Calculated properties

- MgCd3Zn3O7 (Cm, no. 8): DFT-PBE average volume per atom 14.1 Å³ per atom
- YScN2 (P4/mmm, no. 123), uniaxial [110] strain of -1%: SevenNet-0 (machine-learned potential) average volume per atom 13.2 Å³ per atom
- Hg2ZnTe3 (C2, no. 5), uniaxial [100] strain of +1%: DFT-PBE average volume per atom 31.8 Å³ per atom
- GeSiO4 (P-421m): rigid-ion Morse (force field) average volume per atom 8.9 Å³ per atom
- Li2CuBi (Fm-3m, no. 225), at p = 16 GPa: DFT-PBEsol average volume per atom 13.2 Å³ per atom
- BiSb3Se2Te4 (Imm2, no. 44): DFT-PBEsol average volume per atom 29.2 Å³ per atom
- LiTaO3 (Pnma, no. 62): MACE-MPA-0 (machine-learned potential) average volume per atom 10.9 Å³ per atom [expt.: LiTaO3 (R3c): volume 10.57 Å³/atom (293 K, diffraction)]
- Si4C3Ge (Amm2, no. 38), uniaxial [010] strain of +0.8%: DFT-r2SCAN average volume per atom 12.7 Å³ per atom
- WP (P-6m2, no. 187): PW91 average volume per atom 14.8 Å³ per atom [expt.: WP (Pnma): volume 14.39 Å³/atom (diffraction)]
- TaSbO5 (I4mm, no. 107): DFT-PBE average volume per atom 19.0 Å³ per atom
- W2TaReS8 (P-6m2, no. 187), uniaxial [11-20] strain of +2%: PBE+D3(BJ) average volume per atom 17.9 Å³ per atom
- Zn5Pb (R32, no. 155): PET-OMAD-S (machine-learned potential) average volume per atom 18.2 Å³ per atom
- ZrHfN2 (Pmmn, no. 59): PET-OMat-S (machine-learned potential) average volume per atom 11.9 Å³ per atom
- K4HBr3 (P4/mmm): PBE+D3 average volume per atom 34.7 Å³ per atom
- In6WO12 (R-3, no. 148): PET-OMAD-S (machine-learned potential) average volume per atom 12.4 Å³ per atom [expt.: volume 12.19 Å³/atom (diffraction)]
- VTa2NbO8 (Cmm2, no. 35), +1% isotropic strain within the (001) plane: DFT-PBEsol average volume per atom 11.5 Å³ per atom
- AlGa3O6 (R3, no. 146): MACE-MPA-0+D3(BJ) (machine-learned potential) average volume per atom 9.5 Å³ per atom
- YMnGe3 (Cmmm, no. 65): DFT-PBE average volume per atom 19.2 Å³ per atom
- WVC2 (Pmm2, no. 25): DFT-PBEsol average volume per atom 9.7 Å³ per atom
- Ba2TiSnO6 (Fm-3m, no. 225): SevenNet-l3i5 (machine-learned potential) average volume per atom 13.9 Å³ per atom
- Mg6S3Se2Te (Cm, no. 8): DFT-PBEsol average volume per atom 25.3 Å³ per atom
- InVN2Cl2 (Cm, no. 8): PBE+D3(BJ) average volume per atom 18.7 Å³ per atom
- Th2CeO6 (Immm, no. 71), uniaxial [001] strain of -1.6%: DFT-PBEsol average volume per atom 13.8 Å³ per atom
- MgCdZn2O4 (Amm2, no. 38), uniaxial [100] strain of -1%: DFT-PBEsol average volume per atom 13.5 Å³ per atom